Computed values

Task: estimate the r2SCAN+rVV10 result for ThI2Br2 [Imma].
Answer: net spin moment 0.00 μB per atom

Task: estimate the r2SCAN result for RbCo2F7 [I41/amd].
Answer: net spin moment 0.00 μB per atom

Q: What does r2SCAN+U give for Li3MnO4 [Pmn21] (remark: the magnetic order is undecided)?
A: The net spin moment is 0.25 μB per atom.

Q: What does PBE give for KAu [Pm-3m]?
A: The net spin moment is 0.00 μB per atom.

As measured, CrCl3 (R-3) has a saturation moment per atom of 0.75 μB (rhombohedral low-temperature phase, in a saturating field, 2 K, magnetization).
Task: estimate the r2SCAN+U+rVV10 result for rhombohedral CrCl3 [R-3] (remark: the magnetic order is undecided).
Answer: net spin moment 0.75 μB per atom

Q: What does PBE give for SrTiGeO5 [C2/c]?
A: The net spin moment is 0.00 μB per atom.

Q: What does PBE give for YSc7Rh2 [Pc]?
A: The net spin moment is 0.00 μB per atom.

Task: estimate the PBE result for Tm2Pd2Pb [P4/mbm] (remark: 4f moments left out).
Answer: net spin moment 0.00 μB per atom

Experiment gives Gd(OH)3 (P63/m) a saturation moment per atom of 0.9986 μB (powder, in a saturating field, 2 K, SQUID magnetisation).
Q: What does r2SCAN+rVV10 give for Gd(OH)3 [Cmc21]?
A: The net spin moment is 0.00 μB per atom.

Task: estimate the r2SCAN result for K4CuFeS4 [I222].
Answer: net spin moment 0.00 μB per atom

Task: estimate the r2SCAN result for KRu2As2 [I4/mmm].
Answer: net spin moment 0.00 μB per atom

Q: What does r2SCAN give for NaLa(CO3)2 [Pmc21]?
A: The net spin moment is 0.00 μB per atom.

Task: estimate the r2SCAN result for KTaS3 [P63mc].
Answer: net spin moment 0.00 μB per atom

Q: What does r2SCAN give for Re5MnB2 [Amm2]?
A: The net spin moment is 0.00 μB per atom.

Task: estimate the r2SCAN result for YHf2CuGa2 [Cmcm].
Answer: net spin moment 0.00 μB per atom

Q: What does r2SCAN+rVV10 give for K2TeO4 [I4/mmm]?
A: The net spin moment is 0.00 μB per atom.

Q: What does PBE give for CaOs2B2 [I4/mmm]?
A: The net spin moment is 0.00 μB per atom.

Task: estimate the r2SCAN+rVV10 result for NaZnSb [P4/nmm].
Answer: net spin moment 0.00 μB per atom

Task: estimate the PBE result for Pb3GeO5 [P21].
Answer: net spin moment 0.00 μB per atom

Task: estimate the r2SCAN result for LiBe5H11 [P21/c].
Answer: net spin moment 0.00 μB per atom

Task: estimate the r2SCAN result for LuAlO3 [Pnma].
Answer: net spin moment 0.00 μB per atom

Task: estimate the PBE result for Cr4Pt3Ge [I4/mmm].
Answer: net spin moment 0.00 μB per atom

Q: What does r2SCAN give for L12 VNi3?
A: The net spin moment is 0.00 μB per atom.

Task: estimate the vdW-DF3-opt2 result for La4Te3I2 [P-3m1].
Answer: net spin moment 0.00 μB per atom

Task: estimate the r2SCAN+U result for FeTaO4 [P-421m].
Answer: net spin moment 0.00 μB per atom

Experiment gives CrAs (zincblende, F-43m) a saturation moment per atom of 1.5 μB (film, 300 K, epitaxial on GaAs(001), field in plane, SQUID magnetometry).
Task: estimate the PBE result for CrAs [Pnma].
Answer: net spin moment 0.00 μB per atom

Task: estimate the r2SCAN+U result for NiMn2OsO6 [P1].
Answer: net spin moment 0.40 μB per atom

Q: What does r2SCAN+U give for BiFe3O6 [R3]?
A: The net spin moment is 0.50 μB per atom.

Task: estimate the r2SCAN+rVV10 result for CsKCr3S4 [P1] (remark: the magnetic order is undecided).
Answer: net spin moment 0.00 μB per atom

Q: What does r2SCAN give for double perovskite Ba2LuIrO6?
A: The net spin moment is 0.20 μB per atom.

Q: What does r2SCANh give for zircon-type LuAsO4?
A: The net spin moment is 0.00 μB per atom.

Q: What does r2SCAN+D4 give for HgI2 [P42/mnm]?
A: The net spin moment is 0.00 μB per atom.